When NbMoN2 (P-3m1, no. 164) (+3% (11-20) biaxial strain) is calculated with DFT-PBEsol, the volume per atom is 10.6 Å³/atom.
We ran DFT-r2SCAN on RbFeTiO4 (Imm2, no. 44) and found that its total magnetic moment per atom is 0.00 μB/atom.
When Si3C5 (P-43m, no. 215) is calculated with PBE+D3(BJ), the theoretical band gap Eg is 1.36 eV.
We ran PET-OMat-S (machine-learned potential) on SbTlSe2 (R-3m, no. 166) and found that its volume per atom is 29.4 Å³/atom. In the lab, SbTlSe2 (Cmmm) shows a volume of 28.21 Å³/atom (diffraction).
We ran RPBE on a freestanding sheet of CaCdCl4 (uniaxial ΔL/L0 = -1.5% along the in-plane direction orthogonal to a shortest lattice vector) and found that its conduction band minimum below the vacuum level is 4.03 eV.
We ran DFT-PBEsol on ordered In0.75Ga0.25P (Pmmm, no. 47) (at p = 3 GPa) (remark: doubtful) and found that its near-Fermi-level density of states (DOS, window half-width ≈ 0.2 eV) is 0.371 states/eV per atom.
When Ti4ZrS2Se8 (P-3m1) (at 6 GPa) is calculated with PBE+D3(BJ), the near-Fermi-level density of states (DOS, window half-width ≈ 0.4 eV) is 0.310 states/eV per atom.
When α-manganese telluride (P63/mmc, no. 194) is calculated with MACE-MPA-0 (machine-learned potential), the volume per atom is 23.9 Å³/atom. Measurements on it find a volume of 24.89 Å³/atom (diffraction).
When antimony sulfoiodide (P21/m, no. 11) is calculated with HSE06@PBE, the theoretical band gap Eg is 1.98 eV. Measurements on SbSI (phase not stated) find a band gap of 1.84 eV (indirect, microrods).
When BaTiO3 (P63/mmc) is calculated with DFT-PBEsol, the crystal density is 5.393 g/cm^3, the nearest-neighbor distance averaged over all atoms is 2.144 Å, the cell length a is 5.740 Å, the c-axis length is 5.033 Å and the average nearest-neighbor distance at the 6-coordinate Ti site is 1.962 Å. Experimentally, BaTiO3 (perovskite, P4mm) has a density of 6 g/cm³ (approximate).
We ran DFT-r2SCAN on Cd2Zn2Se3Te (Cm, no. 8) and found that its theoretical minimum direct band gap is 0.829 eV.
When ordered Si0.5Ge0.5 (Pmma, no. 51) (-2% (010) biaxial strain) is calculated with DFT-PBEsol, the distance from germanium to the furthest atom in its first coordination sphere is 2.410 Å and the strain perpendicular to the (010) plane is 1.123 %.
We ran DFT-PBE on ScGa2Al3N6 (Cm, no. 8) (remark: doubtful) and found that its harmonic mean of the directional hole effective masses is 0.826 m_e.
We ran DFT-r2SCAN on ordered W0.5Mo0.5N (Cc, no. 9) and found that its volume per atom is 10.1 Å³/atom.
When ordered Hf0.25Zr0.75O2 (P-4m2, no. 115) is calculated with DFT-PBE, the cell length a is 3.614 Å, the c-axis length is 10.54 Å, the crystal density is 7.001 g/cm^3, the nearest-neighbor distance averaged over all atoms is 2.076 Å, the shortest O nearest-neighbour distance is 2.068 Å and the distance from oxygen to the furthest atom in its first coordination sphere is 2.079 Å.
When TiNbC2 (P4/mmm, no. 123) is calculated with WC, the near-Fermi-level density of states (DOS, window half-width ≈ 0.2 eV) is 0.317 states/eV per atom and the average Fermi velocity is 6.272 10⁵ m/s.